MgCdZn4O6 [P3m1, No. 156], Al dopant on a Zn site (AlZn) (site 4 of 4), substituted fraction x = 1/12 by GGA-PBE => substitutional energy -3.12 eV
pyrite-type ZnSe2, (110)-oriented surface, film thickness 4.5 Å by PET-OMat-S (machine-learned potential) => γ_surf 0.18 J/m²
CuPt-type InAlP2, (11-20)-oriented surface, film thickness 4.0 Å by GGA-PBEsol => valence band maximum below the vacuum level 5.74 eV
Pd3Hg [P6_3/mmc, No. 194] by DFT-LDA => calculated E_gap 0.00 eV
HfZrO4 [Pmmn, No. 59], (100)-oriented surface, film thickness 3.6 Å by GGA-PBE => calculated minimum vertical band gap 3.782 eV
VS2 [P-3m1, No. 164], Sb dopant on a S site (Sb_S), dopant: Sb, 25% by DFT-LDA => DOS within ~0.4 eV of EF 0.703 states/eV per atom, total spin magnetic moment of the cell 0.000 μ_B, maximum local spin moment 0.000 μ_B, spin polarization around the Fermi energy 7.07 %
Ge3SiO8 [Cmmm, No. 65], N dopant on an O site (NO) (site 3 of 3), substituted fraction x = 1/16 by vdW-DF-cx (remark: doubtful: it includes the strain energy of another functional's geometry) => substitutional energy 3.83 eV
SnSi5C3Ge3 [Cm, No. 8] by GGA-PBE => formation energy from the elements 0.34 eV per atom
Mg2Cd2HgTeSe4 [C2, No. 5], (100)-oriented surface, film thickness 14.5 Å by PET-OMAD-S (machine-learned potential) (remark: doubtful: the cells may differ in a second way, such as a distortion that only some of them made, so their differences needn't come from the stated change) => γ_surf 0.63 J/m²
NbVC2 [R-3m, No. 166] by GGA-PBE => DOS within ~0.4 eV of EF 0.453 states/eV per atom
Y3Sc2InN6 [Pmm2] by PET-OMAD-S (machine-learned potential) => bulk elastic modulus 171 GPa
Sn5Ge2Si5 [Pmm2, No. 25], Ga dopant on a Si site (GaSi) (site 4 of 5), substituted fraction x = 1/10 by vdW-DF-cx (remark: doubtful: it includes the strain energy of another functional's geometry) => substitutional energy -0.14 eV
CsRbAl2As2O7 [Imm2, No. 44] by r²SCAN => electron effective mass m* 1.10 m0
ThBi2 [P4/nmm, No. 129], (100)-oriented surface, film thickness 6.8 Å by r²SCAN => γ_surf 0.96 J/m²
delta-TiN by PW91 => DOS within ~0.4 eV of EF 0.400 states/eV per atom
epsilon-FeSi-type NiSi by GGA-PBEsol => formation energy from the elements -0.49 eV per atom [expt.: NiSi (Pnma): formation enthalpy -89.9 kJ/mol, or -0.466 eV/atom (298 K)]
HfNi2Si2 [I4/mmm, No. 139] by PET-OMat-S (machine-learned potential) => mean atomic volume 13.5 Å³ per atom
TiSnS4 [Imma, No. 74], (110)-oriented surface, film thickness 5.1 Å by GGA-PBE => γ_surf 0.25 J/m²
rock-salt NaBr [Fm-3m], (110) surface, 8.4 Å film by r²SCAN => valence band maximum below the vacuum level 6.33 eV
Hf2CuAl3 [Cm, No. 8], neutral Al-site vacancy (VAl) (next to 2 Al and 1 Cu), supercell size: 36 atoms by GGA-PBEsol => DOS within ~0.4 eV of EF 0.460 states/eV per atom
In2GeSiO7 [Cm, No. 8] by GGA-PBEsol => mean atomic volume 12.5 Å³ per atom
Ca2Mn3O8 [C2/m] by GGA-PBEsol => mean atomic volume 11.4 Å³ per atom [expt.: volume 11.53 Å³/atom (diffraction)]
Cu4OSe [P-43m, No. 215] by GGA-PBEsol => calculated minimum vertical band gap 1.113 eV
MoSn2S6 [R-3, No. 148] by LDA (VWN) => calculated E_gap 0.00 eV
ZnGePAs [R3m, No. 160], neutral interstitial Zn (Zn_i), supercell size: 28 atoms by GGA-PBE => DOS within ~0.4 eV of EF 0.245 states/eV per atom
AlN [F-43m, No. 216], (110)-oriented surface, film thickness 6.2 Å by GGA-PBEsol => valence band maximum below the vacuum level 5.81 eV [expt.: AlN (P63mc): ionisation energy 9.5 eV (air-exposed epitaxial film, unchanged after sputter and anneal, synchrotron ARUPS)]
Mn2Sb [P4/nmm, No. 129], (100)-oriented surface, film thickness 7.7 Å by DFT-LDA (remark: not the ground state; doubtful: the cells may differ in a second way, such as a distortion that only some of them made, so their differences needn't come from the stated change) => WF 4.33 eV
PdSe [P6_3/mmc, No. 194], (11-20)-oriented surface, film thickness 3.9 Å by GGA-PBEsol => DOS within ~0.2 eV of EF 1.003 states/eV per atom
B27-TiB, Hf dopant on a Ti site (HfTi), dopant: Hf, 25% by SCAN => DOS within ~0.4 eV of EF 0.495 states/eV per atom
PbSb2Te4 [R-3m], sheet, 1 layer by DFT-LDA => valence band maximum below the vacuum level 5.31 eV
Ge2N2O [Imm2, No. 44], (110)-oriented surface, film thickness 8.8 Å by HSE06@PBE => calculated E_gap 2.90 eV
siderite (FeCO3) [R-3c], B substituting for C, 12.5% B by DFT-LDA => DOS within ~0.4 eV of EF 0.687 states/eV per atom, spin polarization around the Fermi energy -99.88 %, total spin magnetic moment of the cell 33 μ_B, maximum local spin moment 3.687 μ_B